Within GGA-PBEsol, WIr3Co2 (#12) is found to have a minimum first-shell distance around Ir of 2.600 Å and a maximum first-shell bond length around iridium of 2.759 Å.
Within r²SCAN, Nb2VN3 (#8) (-1.2% uniaxial strain along [100]) is found to have a maximum first-shell bond length around nitrogen of 2.226 Å and a mean transverse strain ε_trans of 0.286 %.
B2 MoW (Pm-3m) was studied in PBEsol+DMFT, where its largest persistent d-electron local moment in the paramagnet equals 0.065 Bohr magnetons, its largest instantaneous d-shell magnetic moment equals 1.710 Bohr magnetons and its ratio of the quasiparticle effective mass to the band mass equals 1.056.
Within r²SCAN, TiTaO4 (#119) (-0.8% biaxial strain in the (001) plane) is found to have a D(E) averaged from about 0.2 eV below to about 0.2 eV above E_F of 0.408 states/eV per atom, a spin polarization around the Fermi energy of 84.14 %, a highest spin magnetic moment among all atomic sites of 0.686 Bohr magnetons, a strain energy per atom of 1.773 meV/atom and an average of the two in-plane principal stresses (tension taken as positive) of -2.484 GPa.
La2CuN3 (#71) (-1.2% biaxial strain in the (100) plane) was studied in r²SCAN, where its D(E) averaged from about 0.2 eV below to about 0.2 eV above E_F equals 0.456 states/eV per atom, its highest spin magnetic moment among all atomic sites equals 0.158 Bohr magnetons, its strain energy per atom equals 4.036 meV/atom and its average of the two in-plane principal stresses (tension taken as positive) equals -3.707 GPa.
Within LDA, Ta3Nb4 (#139) (remark: doubtful: it includes the strain energy of another functional's geometry) is found to have a ΔH_f of 0.00 eV per atom.
Within HSE, FeCo3Si2 (#12) (at 5 GPa) is found to have a D(E) averaged from about 0.2 eV below to about 0.2 eV above E_F of 0.094 states/eV per atom, a spin polarization around the Fermi energy of 100 % and a highest spin magnetic moment among all atomic sites of 3.311 Bohr magnetons.
NbW3Se7Te (#156) was studied in GGA-PBEsol, where its D(E) averaged from about 0.4 eV below to about 0.4 eV above E_F equals 0.263 states/eV per atom.
Within LDA, CO2 (Pbcn) (at 2 GPa) is found to have a volume of 10.8 A^3/atom. When CO2 (Pa-3) at ambient pressure is measured, the volume is 14.82 Å³/atom (150 K, diffraction).
C3H3N7S3 (P-1) was studied in r²SCAN+rVV10 (remark: doubtful), where its harmonic average of the effective mass of holes over crystal directions equals 4.339 m_0.
CdHgZn2Te4 (#6) was studied in r²SCAN, where its harmonic average of the effective mass of holes over crystal directions equals 0.191 m_0.
Ba3ZnP2O (#123) was studied in GGA-PBEsol, where its harmonic average of the effective mass of holes over crystal directions equals 0.297 m_0, its elastic stiffness coefficient c11 equals 59.05 GPa, its elastic stiffness coefficient c12 equals 23.28 GPa, its elastic stiffness coefficient c13 equals 16.41 GPa and its elastic stiffness coefficient c33 equals 145.3 GPa.
ZrNbCu2Sn4 (Cm) was studied in GGA-PBEsol, where its ΔH_f equals -0.24 eV per atom.
Ti2SnPtS8 (#10) (+1% biaxial strain in the (001) plane) was studied in r²SCAN+D3(BJ), where its calculated band gap equals 0.00 eV.
Within r²SCAN, CsSnSb (P63mc) is found to have a ΔH_f of -0.44 eV per atom.
FeMnPtAu5 (#25) was studied in GGA-PBEsol (remark: without LO-TO splitting), where its highest-frequency Γ mode without LO–TO splitting equals 201 cm^-1.